Simulation summary

With PET-OMat-S (machine-learned potential), we obtain for a neutral N monovacancy (V_N) (site 4 of 6) in ZrTiN2 in P4mm, #99 (48-atom cell, from the pure elements) a formation energy E_f of 3.30 eV.

Calculations on Zr3SnO8 in P-43m, #215 with r2SCAN yield a polycrystalline longitudinal elastic wave velocity vl of 6.806 km/s, a shear sound speed (polycrystalline) of 2.826 km/s and a Debye temperature derived from elastic moduli of 424.7 K.

Calculations on a substitutional Cl impurity at the O site (Cl_O) (site 1 of 2) in 6H-barium ruthenate in P63/mmc, #194 (1 in 18) with r2SCAN+D3(BJ)-ATM yield a DOS within ~0.4 eV of EF of 0.665 states/eV per atom.

Calculations on Nb4GeC2Sb in P-6m2, #187 with r2SCAN yield a ΔEf of -0.56 eV atom⁻¹.

With HSE06, we obtain for wurtzite-derived zinc antimony nitride a computed energy gap of 1.58 eV. When Zn2SbN3 (alloy, P63mc) is measured, the band gap is 1.55 eV (film, 4.25 K, near-band-edge photoluminescence).

Calculations on the (001) α-cesium perrhenate surface in I41/amd, #141 (14.7 Å film) with LDA yield an ionization potential of 7.53 eV.

Calculations on a neutral Pd monovacancy (V_Pd) in Mg5Pd4In4 in P-1, #2 (26-atom cell) with PBEsol yield a DOS within ~0.4 eV of EF of 0.296 states/eV per atom.

Calculations on Sc3PdPt2Sn3 in P-62m with WC (remark: doubtful: the cell and its end members may not have kept one structure) yield an alloy formation enthalpy from the P-62m parent compounds ScPtSn and ScPdSn of -7.484 meV atom⁻¹.

With PBEsol, we obtain for the (110) Ca3AgIn2 surface in P4/mmm, #123 (13.1 Å film) a work function of 3.24 eV.

With HSE06, we obtain for the (110) VCr2Mn3 surface in P4/mmm, #123 (9.9 Å film) (remark: doubtful: it includes the strain energy of another functional's geometry) a specific surface energy of 3.36 J m-2.

Calculations on the (11-20) La6Co2Pd surface in P-31m, #162 (3.5 Å film) with r2SCAN yield a specific surface energy of 0.81 J m-2.

With r2SCAN, we obtain for the (010) SrYAgSTe2 surface in Cmcm, #63 (7.1 Å film) an ionization potential of 3.98 eV.